First-principles data

DFT-PBE gives Br at the Te position in a sheet of Sb₂Se₂Te (under +1.5% of biaxial strain in its plane, 1 in 7) (remark: doubtful) a work function of 4.0 eV.
DFT-PBE predicts that hcp Pb in P6₃/mmc has a lattice constant a of 3.539 Å, a lattice constant c of 5.844 Å, a density of 10.86 g/cm³, a mean distance to the nearest neighbour of 3.539 Å and a shortest distance between two atoms of 3.539 Å. Experimentally, Pb (P63/mmc) has a = 3.48, c = 5.59 Å (diffraction). Experimentally, Pb (Fm-3m) has a density of 11400 kg/m³ (annealed).
DFT-PBEsol predicts that the (100) face of orthorhombic Cd₂Hg₂ZnS₅ (cadmium mercury zinc sulfide) in Imm2 (8.1 Å film) has a mean distance to the nearest neighbour of 2.423 Å, a distance between the film's outermost nuclei of 6.692 Å and a shortest distance between two atoms of 2.288 Å.
PET-OMat-S (machine-learned potential) predicts that B27 FeB has a volume of 8 Å³/atom. In the lab, it shows a volume of 8.23 Å³/atom (300 K, diffraction).
BLYP gives cubic diamond (C) a volume of 6 Å³/atom. Measurements on it find a volume of 5.67 Å³/atom (303 K, diffraction).
DFT-PBE predicts that chalcopyrite MgGeP₂ has a formation energy of -0.3 eV/atom.
PBE+D3(BJ) gives a nanosheet of orthorhombic WMoSe₄ (tungsten molybdenum selenide) in Pmmn (1 layer) an ionization potential of 5.2 eV.
DFT-PBEsol gives Sn at the Si position (next to 5 Si, 2 Ta and 3 W) in orthorhombic TaWGeSi₃ in Amm2 (1 in 18) a lattice constant a of 4.635 Å, a lattice constant b of 4.633 Å, a lattice constant c of 8.106 Å, a mean distance from the doped site to its 10 nearest neighbours of 2.761 Å and a change in volume per atom of 1.757 %.
PW91 gives a nanosheet of HfSnSe₂Te₂ a work function of 5.5 eV.
DFT-PBEsol predicts that the vacancy-ordered double perovskite Cs₂SnCl₆(111) surface (6.0 Å film) has an electron affinity of 3.9 eV.
MACE-MPA-0 (machine-learned potential) gives the orthorhombic intermetallic WMo(100) surface in Cmmm (9.5 Å film) a surface energy of 3.6 J/m2.
DFT-HSE06 predicts that a sheet of HfTe5 in Cmcm (2 layers) (remark: doubtful: the step to a band edge, which was taken from another method's bands, may not hold here) has a calculated band gap of 0.0 eV. As measured, bulk HfTe5 (Cmcm) has a band gap of 0.02 eV (single crystal, Arrhenius fit of resistance).
DFT-r2SCAN gives the (112̄0) face of rhombohedral YAlO₃ (yttrium aluminum oxide) in R3̄c (7.9 Å film) a calculated band gap of 4.6 eV.
HSE06@PBE gives the orthorhombic NaLiO₈Cl₂(010) surface in Amm2 (10.2 Å film) a calculated smallest direct gap of 7.393 eV.
DFT-PBEsol predicts that trigonal CrFeSeTe in P3m1 has a magnetic moment of 1.0 μB/atom.
DFT (LDA) gives CsCrAsPTe7 in P1 a magnetic moment of 0.3 μB/atom.
DFT-r2SCAN gives the (100) surface of Pb2SnSe3 in Immm (8.5 Å film) a mean distance to the nearest neighbour of 2.797 Å, a distance between the film's outermost nuclei of 6.645 Å and a shortest distance between two atoms of 2.737 Å.
DFT-PBE gives a neutral vacancy on the Ta sublattice in trigonal TaW₂N₃ (tantalum tungsten nitride) in P31c (36-atom cell) a mean outward shift of the defect site's first shell of neighbours of 0.049 Å and a largest shift of a host atom of 0.122 Å.
DFT-PBEsol gives a neutral vacancy on the O sublattice (site 2 of 2) in tetragonal Cu₈O₃S in P4̄2m (24-atom cell) a mean outward shift of the defect site's first shell of neighbours of -0.297 Å and a largest shift of a host atom of 0.353 Å.
DFT-PBE gives a neutral vacancy on the Pb sublattice (site 2 of 2) in rhombohedral intermetallic Ca₃La₃Pb₂ in R3̄m (32-atom cell, from the pure elements) (remark: doubtful: it includes the strain energy of another functional's geometry) a formation energy of 3.0 eV.
DFT-PBEsol gives the monoclinic HfZrCN(010) surface in P2₁/m (9.7 Å film) a surface energy of 3.4 J/m2.
DFT-PBEsol gives Heusler ZrCu₂Al in Fm3̄m a formation energy of -0.4 eV/atom.
PW91 gives the B19 TiPt(001) surface in Pmma (9.6 Å film) (remark: doubtful: it includes the strain energy of another functional's geometry) a surface energy of 1.7 J/m2.
r2SCAN+rVV10 predicts that a nanosheet of 3R-MoTe₂ in R3m (1 layer) has an electron affinity of 3.9 eV. Experimentally, MoTe2 (P63/mmc) has an electron affinity of 4.14 eV (film, 5.6 nm, UPS valence edge combined with the Tauc gap).